Calculated properties

PBEsol gives BeZnS2 [No. 115] a bulk modulus K of 87 GPa.

When ZnO (zincite, P63mc) at ambient pressure is measured, the bulk modulus is 142.6 GPa (single crystal, 298 K, adiabatic, constant electric field). PBEsol gives wurtzite ZnO [P63mc] (at 12 GPa) a bulk modulus K of 199 GPa.

PBEsol gives K2CuP [No. 63] a bulk modulus K of 25 GPa.

PET-OMAD-S (machine-learned potential) gives In4P3As [No. 121] a bulk modulus K of 62 GPa.

Experimentally, unstrained Sn (diamond cubic (alpha), Fd-3m) has a bulk modulus of 43 GPa. PBEsol gives alpha-Sn [Fd-3m] (+1.5% biaxial strain in the (110) plane) a bulk modulus K of 38 GPa.

PBEsol predicts that InBPSb [No. 160] has a bulk modulus K of 77 GPa.

PET-OMAD-S (machine-learned potential) gives CaRh2Ge2 [No. 139] a bulk modulus K of 109 GPa.

PET-OMAD-S (machine-learned potential) gives VFe2In [No. 225] a bulk modulus K of 212 GPa.

PBEsol gives Hg2TeS [P-4m2] a bulk modulus K of 49 GPa.

LDA gives In3As2Sb [I-4m2] a bulk modulus K of 56 GPa.

PBEsol gives In2GaN3 [No. 164] a bulk modulus K of 191 GPa.

PET-OMAD-S (machine-learned potential) gives CdGeO3 ilmenite [R-3] a bulk modulus K of 163 GPa.

PBEsol predicts that Cd2HgS3 [No. 156] has a bulk modulus K of 61 GPa.

PBEsol gives B4SbP3 [No. 215] a bulk modulus K of 148 GPa.

Measurements on AgGaO2 (R-3m) find a bulk modulus of 172 GPa (delafossite, powder, high-pressure X-ray diffraction). PET-OMAD-S (machine-learned potential) predicts that alpha-AgGaO2 has a bulk modulus K of 148 GPa.

Experiment gives PbS (galena, Fm-3m) at ambient pressure a bulk modulus of 59.3 GPa (single crystal, 298 K, from single-crystal elastic constants). PBEsol gives B1 PbS (at 2 GPa) a bulk modulus K of 68 GPa.

PBEsol gives MoSi3C4 [P3m1] a bulk modulus K of 225 GPa.

As measured, ZrC (Fm-3m) at ambient pressure has a bulk modulus of 206 GPa (298 K). PBEsol predicts that rock-salt ZrC (at 3 GPa) has a bulk modulus K of 249 GPa.

Measurements on Ge (Fd-3m) find a bulk modulus of 75 GPa (4-coordinated). PBE+D3 predicts that diamond-cubic Ge [No. 227] has a bulk modulus K of 58 GPa.

optB88-vdW gives Rb4IBr3 [No. 221] a bulk modulus K of 14 GPa.

When HfB2 (P6/mmm) is measured, the bulk modulus is 222 GPa. PBEsol predicts that AlB2-type HfB2 [No. 191] has a bulk modulus K of 266 GPa.

PBEsol gives NbVRuC [No. 187] a bulk modulus K of 263 GPa.

PBEsol gives Ru2GeHf [P4/mmm] a bulk modulus K of 225 GPa.

PBE predicts that ZnHgSe2 [No. 156] has a bulk modulus K of 48 GPa.

LDA predicts that antifluorite Li2Se has a bulk modulus K of 39 GPa.

PBEsol predicts that Ba2ZnN2 [No. 139] has a bulk modulus K of 60 GPa.

In the lab, KBr (Fm-3m) shows a bulk modulus of 14.8 GPa (rocksalt, 293 K). PBEsol predicts that rock-salt KBr [No. 225] has a bulk modulus K of 15 GPa.

PBEsol predicts that B2 LuMg [No. 221] has a bulk modulus K of 47 GPa.

MACE-MPA-0 (machine-learned potential) predicts that TaVN2 [No. 187] has a bulk modulus K of 256 GPa.

Experiment gives AgGaSe2 (I-42d) a bulk modulus of 65 GPa (chalcopyrite). PET-OMAD-S (machine-learned potential) predicts that chalcopyrite AgGaSe2 has a bulk modulus K of 57 GPa.

PBEsol predicts that ScGaAl2N4 [R3m] has a bulk modulus K of 239 GPa.

PBEsol gives LiScS2 [No. 166] (+1.5% uniaxial strain along [1-100]) a bulk modulus K of 58 GPa.